Computed values

Co$_{4}$Cu$_{3}$ in P3m1 (sheared by +4.5% between the [1$\bar{1}$00] and [11$\bar{2}$0] axes) was studied in PET-OMat-S (machine-learned potential), where its energy difference ΔE with respect to the unstrained lattice equals 5.039 meV/atom and its shear component of the stress tensor equals 3.178 GPa.
A nanosheet of ordered W$_{0.5}$Mo$_{0.5}$Te$_{2}$ was studied in GGA-PBE, where its mean in-plane stiffness (2D Young's modulus) equals 81.96 N/m.
Within GGA-PBEsol, BaO$_{6}$SrZr$_{2}$ in R3m is found to have a D$_{calc}$ of 5.811 g/cm^3, a mean distance to the closest neighbouring atom of 2.202 Å, a lattice constant a of 5.873 Å and a mean bond length between the Zr site and its 6 nearest neighbours of 2.081 Å.
AsSnTb in P$\bar{6}$m2 was studied in DFT-LDA, where its total magnetic moment per atom equals 2.2 Bohr magnetons per atom.
Within GGA-PBE, L12 GaPt$_{3}$ is found to have an electronic density of states near the Fermi level (within about 0.2 eV) of 0.682 states/eV per atom and an average band velocity magnitude at E$_{F}$ of 3.401 10⁵ m/s.
Within GGA-PBE, BInN$_{2}$ in P3m1 is found to have a ΔE$_{f}$ of 0.2 eV/atom.
Ti2HfCN2 in Imm2 was studied in optB86b-vdW, where its electronic density of states near the Fermi level (within about 0.2 eV) equals 0.368 states/eV per atom.
GeO$_{8}$Si$_{2}$Zr in P1 was studied in GGA-PBEsol, where its total energy minus that of the C2 configuration in which 100% of pairs are unlike equals -1.482 meV/atom.
AsCd$_{2}$I in P3m1 was studied in PET-OMat-S (machine-learned potential), where its VRH shear modulus G equals 5.27 GPa, its Hill-averaged Young's modulus equals 15.09 GPa, its C$_{11}$ equals 49.77 GPa, its C$_{12}$ equals 29.06 GPa, its C$_{13}$ equals 25.24 GPa and its C$_{33}$ equals 68.15 GPa.
Within PBE0, AuI$_{2}$K$_{5}$O$_{2}$ in Pbam (pressure: 1 GPa) is found to have a calculated direct band gap of 4.389 eV.
LaYV2O6 in Pmn21 (+1.5% shear strain between [001] and [100]) was studied in GGA-PBEsol, where its total magnetic moment per atom equals 0.4 Bohr magnetons per atom.
Within GGA-PBEsol, O3-type CoNaO$_{2}$ (ε_[1$\bar{1}$00] = +3%, uniaxial) is found to have a c lattice constant of 15.27 Å, a D$_{calc}$ of 5.023 g/cm^3, a mean distance to the closest neighbouring atom of 2.024 Å, a minimum distance from Co to its nearest neighbors of 1.926 Å, a longest center-to-vertex distance in the Co coordination polyhedron of 1.957 Å and an average strain perpendicular to the loading direction of -0.720 %. As measured, unstrained CoNaO2 (O3-type layered, R-3m) has a = 2.886, c = 15.587 Å (300 K, hexagonal setting, synchrotron powder XRD).